{"formula": "NaCl-type LaN", "case": "+3% shear, axes [110] and [001]", "xc": "DFT (LDA)", "energy relative to the unstrained structure [meV atom⁻¹]": 3.763, "shear stress τ [GPa]": 2.235}
{"formula": "TiMoS4", "sg": "P-6m2", "case": "on the lattice of WMoS4", "xc": "DFT-PBE", "remark": "doubtful", "density of states N(E) averaged over approximately E_F ± 0.2 eV [states/eV per atom]": 0.143}
{"formula": "L21 GaMnNi2", "xc": "DFT (r2SCAN)", "largest atomic spin magnetic moment [μ_B]": 3.654, "lab value": "ordered moment = 2.27 μB (for Mn, 230 K, Mn on Mn site)"}
{"formula": "tetragonal Ru-Ni-Cu compound RuNiCu", "sg": "I4mm", "xc": "DFT-PBE", "density of states N(E) averaged over approximately E_F ± 0.2 eV [states/eV per atom]": 1.275, "average v_F [10⁵ m/s]": 2.736}
{"formula": "trigonal Fe-Pt-Ni compound FePtNi4", "sg": "P3m1", "xc": "DFT-PBEsol", "cell volume per atom [A^3/atom]": 11.6}
{"formula": "WSSe", "sg": "P-3m1", "case": "P-3m1 order with 10% unlike pairs", "xc": "GFN1-xTB (tight binding)", "cell volume per atom [A^3/atom]": 17.9}
{"formula": "cubic In2O (indium oxide)", "sg": "Pn-3m", "xc": "DFT-PBEsol", "density of states N(E) averaged over approximately E_F ± 0.2 eV [states/eV per atom]": 0.505}
{"formula": "InP (indium phosphide)", "xc": "DFT (r2SCAN)", "double refraction (n_e − n_o)": 0.000}
{"formula": "tetragonal Co2PtPdSi2 (cobalt platinum palladium silicide)", "sg": "P-4m2", "case": "+4.5% [001] uniaxial strain", "xc": "PET-OMAD-S (machine-learned potential)", "cell volume per atom [A^3/atom]": 13.6}
{"formula": "Nb3AlN4", "sg": "Pm-3m", "xc": "DFT (r2SCAN)", "density of states N(E) averaged over approximately E_F ± 0.2 eV [states/eV per atom]": 0.529}
{"formula": "MoTe2 (molybdenum telluride)", "case": "2D form, +6% uniaxial strain along the shortest lattice vector, other dimensions fixed", "xc": "LDA (VWN)", "calculated bandgap [eV]": 0.00}
{"formula": "Cs4RhCuC4", "sg": "P-3m1", "case": "+4.5% biaxial strain in the (11-20) plane", "xc": "DFT-PBEsol", "cell parameter a [angstrom]": 5.782, "c [angstrom]": 10.59, "density [g cm⁻³]": 4.208, "average nearest-neighbor distance [angstrom]": 2.230, "shortest C–X distance (X in the first shell) [angstrom]": 1.296, "largest C–ligand distance in the first coordination shell [angstrom]": 1.296}
{"formula": "orthorhombic Ge2N3Na", "sg": "Cmc2_1", "case": "uniaxially strained by -2.25% along [010], zero transverse strain", "xc": "MACE-MPA-0 (machine-learned potential)", "energy relative to the unstrained structure [meV atom⁻¹]": 4.526, "uniaxial stress (+ tensile, − compressive) [GPa]": -5.324}
{"formula": "hexagonal ScN (scandium nitride)", "sg": "P6_3/mmc", "case": "under 10 GPa pressure", "xc": "PET-OMAD-S (machine-learned potential)", "min. optical phonon freq. at Γ (imag. as negative) [cm-1]": 283.9}
{"formula": "α-quartz O2Si", "sg": "P3_221", "case": "under biaxial strain of +1.2% in the (0001) plane", "xc": "DFT-PBEsol", "ε(0)": 4.6, "lab value": "unstrained O2Si (hexagonal, P3121): static permittivity = 4.5 (at 1 MHz)"}
{"formula": "rhombohedral In2AlGaO6 (indium aluminum gallium oxide)", "sg": "R3", "case": "under biaxial strain of +2.4% in the (0001) plane", "xc": "DFT-PBE", "cell parameter a [angstrom]": 5.417, "c [angstrom]": 13.68, "density [g cm⁻³]": 6.051, "average nearest-neighbor distance [angstrom]": 2.020, "shortest In–X distance (X in the first shell) [angstrom]": 2.131, "largest In–ligand distance in the first coordination shell [angstrom]": 2.343}
{"formula": "cubic Ba2ZrMnO6 (barium zirconium manganese oxide)", "sg": "Fm-3m", "xc": "PBE+U", "largest atomic spin magnetic moment [μ_B]": 3.090}
{"formula": "monoclinic GeNi2Pt2Si3", "sg": "Pm", "case": "+1% [100] uniaxial strain", "xc": "DFT-PBE", "calculated bandgap [eV]": 0.00}
{"formula": "InGa5Te6 (indium gallium telluride)", "case": "2D form, both in-plane lattice constants changed by +2.4%", "xc": "DFT (r2SCAN)", "m_e* [mₑ]": 0.23}
{"formula": "Pb4S2SeTe", "sg": "C2/m", "xc": "DFT-PBEsol", "cell volume per atom [A^3/atom]": 28.0}
{"formula": "orthorhombic Cu-Sn compound CuSn4", "sg": "Ccce", "xc": "DFT-PBEsol", "E_f [eV per atom]": -0.03}
{"formula": "trigonal CdZn5O6 (cadmium zinc oxide)", "sg": "P3m1", "case": "+1% biaxial (0001) strain at constant perpendicular cell length", "xc": "DFT-PBE", "remark": "doubtful: the gap is so narrow that the bands may be inverted", "harmonic average of the effective mass of holes over crystal directions [mₑ]": 0.307}
{"formula": "rhombohedral Al2AsGa2Sb3", "sg": "R3m", "case": "under biaxial strain of -0.5% in the (0001) plane", "xc": "DFT-PBEsol", "energy relative to the unstrained structure [meV atom⁻¹]": 0.564, "mean biaxial stress (tension positive) [GPa]": -0.605}
{"formula": "orthorhombic AlAsIn4N4", "sg": "Imm2", "xc": "PET-OMat-S (machine-learned potential)", "remark": "without LO-TO splitting", "ω_max(Γ) [cm-1]": 549}
{"formula": "orthorhombic CuTaO3 (copper tantalum oxide)", "sg": "Cmcm", "xc": "DFT-PBE", "min. optical phonon freq. at Γ (imag. as negative) [cm-1]": 45.37}
{"formula": "In3GaP2As2", "sg": "P-4m2", "xc": "hybrid DFT (HSE06)", "calculated direct band gap [eV]": 0.581}
{"formula": "orthorhombic Cu2AlGaO4 (copper aluminum gallium oxide)", "sg": "Imm2", "case": "under biaxial strain of +1% in the (001) plane", "xc": "DFT (r2SCAN)", "remark": "doubtful", "harmonic average of the effective mass of holes over crystal directions [mₑ]": 6.935}
{"formula": "Ta5Nb5Ge6", "sg": "Cm", "xc": "PET-OMat-S (machine-learned potential)", "E_f [eV per atom]": -0.41}
{"formula": "tetragonal La2FeAlO6 (lanthanum iron aluminum oxide)", "sg": "P4/mmm", "case": "under 20 GPa pressure", "xc": "DFT-PBE", "cell volume per atom [A^3/atom]": 10.3}
{"formula": "hexagonal WTaS4 (tungsten tantalum sulfide)", "sg": "P-6m2", "xc": "SCAN", "remark": "doubtful: it includes the strain energy of another functional's geometry", "E_f [eV per atom]": -1.01}
{"formula": "Pb2SeSO6", "sg": "Pm", "xc": "DFT-PBEsol", "cell volume per atom [A^3/atom]": 15.0}
{"formula": "niccolite (AsNi)", "xc": "DFT-PBE", "cell volume per atom [A^3/atom]": 14.6, "lab value": "volume = 14.07 Å³/atom (diffraction)"}